Calculated properties

rhombohedral Sr4Be3Si3F2 (space group R3m, rhombohedral)
functional: DFT (r2SCAN)
calculated E_gap: 0.00 eV

orthorhombic NaCaAs (space group Pnma, orthorhombic)
functional: hybrid DFT (HSE06)
calculated E_gap: 1.85 eV

rhombohedral Ba2SrTeO6 (space group R-3, rhombohedral)
functional: HSEsol
calculated E_gap: 5.56 eV

scheelite-type PWO (space group I4_1/a, tetragonal), start: r²SCAN
functional: GW (G₀W₀@r²SCAN)
calculated E_gap: 5.09 eV
measured: optical gap 4.3 eV (exciton peak from polarized reflectivity)